MgZr2Rh [No. 99] (at 4.5 GPa) was studied in DFT (r2SCAN), where its lowest optical phonon at the zone centre (negative if imaginary) equals 133.3 cm⁻¹. Within hybrid DFT (HSE06), layered LiMoO2 [R-3m] (at 2 GPa) is found to have a calculated band gap of 0.0 eV. Sr4ZnAu [No. 123] was studied in hybrid DFT (HSE06), where its density of states within about 0.2 eV of the Fermi level equals 1.194 states/eV per atom. Within rev-vdW-DF2, Pb2SnSe2Te [P-3m1] (+1.5% biaxial strain in the (10-10) plane) is found to have a lowest optical phonon at the zone centre (negative if imaginary) of -34.44 cm⁻¹. Within DFT (r2SCAN), NbNi6Sn [No. 123] (remark: without LO-TO splitting) is found to have a top optical phonon of 269 cm-1. rock-salt VC [Fm-3m] was studied in HISS, where its volume equals 9 Å³/atom. Measurements on VC (Fm-3m) find a volume of 9.14 Å³/atom (diffraction). Within hybrid DFT (HSE06), Mn3Pb [P4mm] is found to have an energy of formation of 0.1 eV/atom. Within SOGGA, InAlTe3 [No. 11] is found to have an energy of formation of -0.2 eV/atom. Within DFT (PBEsol), emplectite (CuBiS2) (-2.4% uniaxial strain along [001]) (remark: without LO-TO splitting) is found to have a top optical phonon of 326 cm-1. TeSe2 [No. 12] (+2% uniaxial strain along [001]) was studied in r2SCAN+D3(BJ), where its lattice constant a equals 7.863 Å, its lattice constant b equals 3.926 Å, its lattice constant c equals 5.441 Å, its density equals 5.651 g/cm³, its mean distance to the nearest neighbour equals 2.553 Å and its shortest distance from Se to its first shell of neighbours equals 2.407 Å. Within DFT (LDA), MgY2Ag [No. 225] is found to have an elastic constant C44 of 36.53 GPa, a Poisson's ratio (Hill average) of 0.326, a longitudinal speed of sound in a polycrystal of 4.190 km/s, a transverse speed of sound in a polycrystal of 2.128 km/s and an elastic Debye temperature of 247.7 K. Within r2SCAN+rVV10, spinel MgV2O4 [No. 227] (-0.8% uniaxial strain along [001]) (remark: not the ground state) is found to have a volume of 10 Å³/atom. When unstrained MgV2O4 (Fd-3m) is measured, the volume is 10.66 Å³/atom (diffraction). Pb3SrNb2O9 [No. 164] was studied in SG4, where its volume equals 16 Å³/atom. Within DFT (r2SCAN), NbNiSn [No. 216] (at 4.5 GPa) is found to have a lattice constant a of 5.919 Å, a density of 8.657 g/cm³, a mean distance to the nearest neighbour of 2.563 Å, a shortest distance from Sn to its first shell of neighbours of 2.563 Å, a longest distance from Sn to its first shell of neighbours of 2.563 Å and a change in volume of -2.700 %. CPb3 [P3m1] was studied in GAM, where its energy of formation equals 0.9 eV/atom. Within DFT (r2SCAN), Hg4ZnSe2Te3 [No. 160] (-1% biaxial strain in the (11-20) plane) is found to have a volume of 31 Å³/atom. Y2S2Te [P-3m1] was studied in DFT (r2SCAN), where its density equals 4.607 g/cm³, its mean distance to the nearest neighbour equals 2.813 Å, its lattice constant a equals 4.479 Å, its lattice constant c equals 7.668 Å and its mean distance from the Y site to its 4 nearest neighbours equals 2.719 Å. Within DFT (r2SCAN), Sr2HgP2 [No. 139] is found to have a mean electron mass of 0.94 m_e. Within DFT (r2SCAN), MoPd4 [R-3m] (-0.75% biaxial strain in the (0001) plane) is found to have a volume of 15 Å³/atom. BaGeAs2O8 [C2/m] was studied in evGW@r2SCAN, where its calculated band gap equals 6.9 eV. ZrSnPtSe6 [No. 8] was studied in rVV10, where its volume equals 25 Å³/atom. Ti2TaAlC2 [No. 186] was studied in rev-vdW-DF2, where its calculated band gap equals 0.0 eV. Within DFT (r2SCAN), YPb2SbO6 [No. 12] is found to have a lowest optical phonon at the zone centre (negative if imaginary) of -40.22 cm⁻¹, a mean electronic relative permittivity of 5.288 and a long-wavelength refractive index (mean over directions) of 2.300. Within DFT (r2SCAN), Ba2Sr3Pd [No. 71] is found to have a lattice constant a of 4.502 Å, a lattice constant b of 6.046 Å, a lattice constant c of 22.52 Å, a density of 3.489 g/cm³, a mean distance to the nearest neighbour of 3.489 Å and a shortest distance from Ba to its first shell of neighbours of 4.400 Å. BSi2P [No. 122] was studied in hybrid DFT (HSE06), where its volume equals 15 Å³/atom. MgLa2ZrO6 [No. 146] was studied in DFT (r2SCAN) (remark: doubtful), where its volume equals 13 Å³/atom. Zn6HgSe3Te4 [No. 160] was studied in DFT (PBEsol), where its volume equals 26 Å³/atom. Within BLYP, NaBiSe2 [No. 166] is found to have a volume of 29 Å³/atom. Within DFT (PBEsol), Zn2InGa3O8 [No. 166] is found to have an elastic constant C33 of 319.5 GPa, an elastic constant C44 of 66.48 GPa, a Poisson's ratio (Hill average) of 0.310, a longitudinal speed of sound in a polycrystal of 6.574 km/s, a transverse speed of sound in a polycrystal of 3.448 km/s and an elastic Debye temperature of 517.2 K. Mg3GeTe4 [No. 121] was studied in DFT (PBEsol), where its calculated smallest direct gap equals 1.628 eV. Pb2HfZrO6 [No. 44] was studied in PBEsol+U, where its mean electron mass equals 0.38 m_e. YZnNiSn2 [No. 119] (on the lattice of YZnNiGe2) was studied in hybrid DFT (HSE06), where its lowest optical phonon at the zone centre (negative if imaginary) equals -54.74 cm⁻¹.